Computed values

Calculations on 2H-WSe2 with r2SCAN+rVV10 yield an atomic volume of 20.7 A^3/atom. Experimentally, WSe2 (P63/mmc) has a volume of 20.26 Å³/atom (diffraction). With r2SCAN+rVV10, we obtain for R32 Ni3S2(21-31) on Fddd RuAl2(001) (remark: this method failed a lab check: work of separation) a work of separation of 1.80 J m⁻².